{"compound": "monoclinic InSe", "system": "sheet, 1 layer thick", "method": "DFT (LDA)", "m_h* (harmonic average over directions) [m₀]": 0.615}
{"compound": "rhombohedral ZnPtAs2", "space_group": "R3m, No. 160", "system": "(11-20) surface plane, film 6.0 angstroms in thickness", "method": "DFT (PBEsol)", "surface energy [J/m^2]": 0.5}
{"compound": "tetragonal MgZnO2", "space_group": "P-4m2, No. 115", "method": "DFT (LDA)", "a-axis length [angstrom]": 3.215, "cell length c [angstrom]": 4.430}
{"compound": "cubic Al4PN3", "space_group": "P-43m, No. 215", "method": "PET-OMat-S (machine-learned potential)", "compression modulus [GPa]": 155}
{"compound": "monoclinic La2ScAlO6", "space_group": "Cm, No. 8", "method": "MS2", "remark": "doubtful: it includes the strain energy of another functional's geometry", "formation energy per atom [eV per atom]": -3.5}
{"compound": "tetragonal TiRuO4", "space_group": "I41md, No. 109", "method": "MACE-MPA-0 (machine-learned potential)", "minimum optical phonon frequency ω_min at the Γ point (imaginary modes negative) [cm-1]": 109.5}
{"compound": "rhombohedral CrFeO3", "space_group": "R-3, No. 148", "system": "cadmium-on-iron substitution, substituted fraction x = 1/8", "method": "DFT (r2SCAN)", "remark": "doubtful", "substitution energy [eV]": 1.9}
{"compound": "orthorhombic CsRbO2", "space_group": "Imm2, No. 44", "method": "DFT (PBE)", "minimum optical phonon frequency ω_min at the Γ point (imaginary modes negative) [cm-1]": 76.80}
{"compound": "monoclinic Sn6Ge3PbSi2", "space_group": "C2, No. 5", "system": "(1 0 0) surface plane, film 13.3 angstroms in thickness", "method": "DFT (PBE)", "WF [eV]": 4.5}
{"compound": "orthorhombic IrPtGe2", "space_group": "Pmn21, No. 31", "system": "(1 0 0) surface plane, film 5.5 angstroms in thickness", "method": "DFT (r2SCAN)", "remark": "doubtful", "electronic density of states near the Fermi level (within about 0.2 eV) [states/eV per atom]": 0.474}
{"compound": "orthorhombic La2AuCuSe4", "space_group": "Pma2, No. 28", "method": "DFT (PBEsol)", "a-axis length [angstrom]": 7.690, "unit cell dimension b [angstrom]": 7.589, "cell length c [angstrom]": 6.396, "ρ_calc [g cm⁻³]": 7.600, "average nearest-neighbor distance ⟨d_NN⟩ [angstrom]": 2.599, "average distance between Au and its 3 nearest neighbours [angstrom]": 2.547}
{"compound": "bcc Cr", "system": "neutral vacancy, relative to the pure elements, supercell of 32 atoms", "lab value": "Cr (Im-3m): vacancy formation energy 2 eV (give or take 0.2, from 296 to 2,049 K, by positron annihilation)", "method": "PET-OMat-S (machine-learned potential)", "E_f [eV]": 2.9}
{"compound": "trigonal GaAlP2", "space_group": "P3m1, No. 156", "system": "selenium-on-phosphorus substitution (next to 3 Al and 1 Ga), substituted fraction x = 1/18", "method": "SevenNet-l3i5 (machine-learned potential)", "substitution energy [eV]": -0.6}
{"compound": "tetragonal WMoGeSi3", "space_group": "P4mm, No. 99", "system": "(1 1 0) surface plane, film 9.1 angstroms in thickness", "method": "DFT (PBEsol)", "average nearest-neighbor distance ⟨d_NN⟩ [angstrom]": 2.528, "film thickness (nucleus to nucleus) [angstrom]": 7.191, "shortest interatomic distance [angstrom]": 2.476}
{"compound": "monoclinic Hf2SnS6", "space_group": "C2/m, No. 12", "method": "r2SCAN+D3(BJ)", "cell volume per atom [Å^3/atom]": 23}
{"compound": "hexagonal TiReSi", "space_group": "P-62m, No. 189", "system": "(10-10) surface plane, film 13.7 angstroms in thickness", "method": "DFT (PBEsol)", "surface energy [J/m^2]": 3.0}